Calculations on MoHfN2 in P-6 with DFT-PBE yield a D(E) averaged from about 0.4 eV below to about 0.4 eV above E_F of 0.207 states/eV per atom.

Experimentally, Fe3Ge (P63/mmc) has a volume of 12.21 Å³/atom (diffraction). With DFT (LDA), we obtain for L12 Fe3Ge an average volume per atom of 11.1 Å3/atom.

As measured, TaAl3 (I4/mmm) has a volume of 15.75 Å³/atom (293 K, diffraction). Calculations on D022 tantalum trialuminide with DFT-PBE yield an average volume per atom of 15.9 Å3/atom.

Calculations on alpha-tungsten disilicide (-1.5% uniaxial strain along [100]) with optB88-vdW yield a D(E) averaged from about 0.2 eV below to about 0.2 eV above E_F of 0.101 states/eV per atom, a strain energy E_s of 3.626 meV per atom and a uniaxial stress (+ tensile, − compressive) of -5.705 GPa.